Calculated properties

We ran r²SCAN on ZrReSn2S8 (C2/m, No. 12) and found that its DOS near EF (about ±0.4 eV) is 0.466 states/eV per atom.

When Nb3V3Ir2 (R32) is calculated with rMS-RPBEl, the DOS near EF (about ±0.4 eV) is 0.796 states/eV per atom and the enthalpy of mixing ΔH_mix from the Pm-3n end members Nb3Ir and V3Ir is 41.03 meV/atom.

We ran r²SCAN-L on HfV2Rh9 (P-3m1, No. 164) ((0001) in-plane biaxial strain of +1.6%) and found that its DOS near EF (about ±0.4 eV) is 0.780 states/eV per atom.

We ran r²SCAN on TiNiGa (P-62m) and found that its DOS near EF (about ±0.4 eV) is 0.573 states/eV per atom.

We ran r²SCAN+rVV10+SOC on Pt3Pd6Tl2Cd (C2/m, No. 12) and found that its DOS near EF (about ±0.4 eV) is 0.760 states/eV per atom.

When Hf4Nb4ZnIn (Cmmm, No. 65) is calculated with LDA (VWN), the DOS near EF (about ±0.4 eV) is 0.913 states/eV per atom.

We ran PBEsol on Pd6Ag3AuSn2 (Cm, No. 8) and found that its DOS near EF (about ±0.4 eV) is 0.306 states/eV per atom, its polycrystalline shear modulus in the Voigt-Reuss-Hill approximation is 49.22 GPa, its Young's modulus E in the Hill approximation is 133.7 GPa, its highest Γ-point phonon frequency of the simulation cell is 202.0 cm⁻¹, its enthalpy of mixing ΔH_mix from the Cmmm end members Pd3Ag2Sn and Pd3Au2Sn is -3.747 meV/atom and its ν_VRH is 0.358.

We ran HSE06 on ZrAgZn (P-6m2, No. 187) and found that its DOS near EF (about ±0.4 eV) is 0.433 states/eV per atom.

We ran r²SCAN+D3(BJ)-ATM on fcc YH2 and found that its DOS near EF (about ±0.4 eV) is 0.213 states/eV per atom, its isotropically averaged Drude plasma energy is 4.772 eV and its directionally averaged resistivity–mean free path product is 14.97 10⁻¹⁶ Ω m². In experiments on YH2 (Fm-3m), the plasma energy is 4.45 eV (film, ellipsometry).

We ran r²SCAN+SOC on Mg2LaYSc2Pt4 (C222, No. 21) and found that its DOS near EF (about ±0.4 eV) is 0.630 states/eV per atom and its enthalpy of mixing ΔH_mix from the I-4m2 end members MgLaScPt2 and MgYScPt2 is -0.092 meV/atom.

When Co3Pd (Immm) is calculated with vdW-DF-cx, the DOS near EF (about ±0.4 eV) is 1.130 states/eV per atom, the DOS spin polarization near EF is -70.88 % and the largest on-site spin moment is 1.766 μ_B.

When Y2HfZn3 (C2/m, No. 12) is calculated with LDA, the DOS near EF (about ±0.4 eV) is 0.921 states/eV per atom.